With AM05+SOC, we obtain for PdB2SiO6 (R-3) a DOS within ~0.2 eV of EF of 0.975 states/eV per atom.
Experiment gives UReB3 (P63/mmc) a volume of 11.40 Å³/atom (diffraction). Calculations on UReB₃ (P6₃/mmc, #194) with mBEEF yield an average volume per atom of 11.0 Å^3/atom.
Calculations on VPdAu6 (C2/m) with SevenNet-l3i5 (machine-learned potential) yield a Voigt–Reuss–Hill shear modulus of 26.65 GPa, an E_Hill of 75.19 GPa, a VRH Poisson's ratio of 0.411, a polycrystalline longitudinal sound velocity of 3.303 km/s, a vt (polycrystal) of 1.286 km/s and a Debye temperature (elastic) of 168.0 K.
Calculations on YSc₂GaN₄ (Cm, #8) with PBEsol yield a vt (polycrystal) of 4.304 km/s and a Debye temperature (elastic) of 627.9 K.
With rev-vdW-DF2, we obtain for Bi₆S₄Se₂Te₃ (Cm, #8) an average distance from the Bi site to its 6 nearest neighbors of 2.980 angstrom.
With r2SCAN+D3(BJ), we obtain for Hf₂TaS₅Te (P3m1, #156) (under biaxial strain of -0.8% in the (0001) plane) a strain along the (0001) plane normal of 0.363 %.
With PBEsol, we obtain for Co₂Pt₂NiAl₅ (Amm2, #38) (uniaxially strained by +2.4% along [010], zero transverse strain) a calculated Eg of 0.00 eV.
With LDA, we obtain for Bi4S3Te3 (Cm) (+1.5% biaxial strain in the (0001) plane) an average electron effective mass of 0.32 m0.
With LDA, we obtain for TaCu (Pm3̄m, #221) a formation energy of 0.20 eV atom⁻¹.
Calculations on VReFe4 (F-43m) (-2% biaxial strain in the (001) plane) with LDA yield an E_strain of 14.73 meV atom⁻¹ and a ⟨σ∥⟩ (tension positive) of -10.84 GPa.
With PBEsol+DMFT, we obtain for MnNi6Hg (P4/mmm) a calculated Eg of 0.00 eV.
With r²SCAN, we obtain for BaAuAg (C2/m, #12) (uniaxial strain ∥ [100]: -2.25%) an a-axis lattice constant of 11.66 angstrom, a unit-cell parameter b of 4.901 angstrom, a unit-cell parameter c of 8.321 angstrom, a calculated density of 8.588 g/cc, a mean nearest-neighbour (NN) spacing of 2.989 angstrom and a d_min(Au–first shell) of 2.801 angstrom.